First-principles data

Calculations on TaNiCuZn (space group F-43m) with PBEsol yield an atomic volume of 13.0 Å^3/atom.
Calculations on triclinic AgCdVSO₃ (space group P1, no. 1) with r²SCAN yield an atomic volume of 18.0 Å^3/atom.
With r2SCAN+rVV10, we obtain for orthorhombic Y₂NiZnSi₂ (space group Pmm2, no. 25) (at 2.5 gigapascals) an atomic volume of 18.3 Å^3/atom.
With vdW-DF3-opt1, we obtain for rock-salt aluminum arsenide (space group Fm3̄m, no. 225) an atomic volume of 18.4 Å^3/atom. Measurements on AlAs (F-43m) find a volume of 22.67 Å³/atom (diffraction).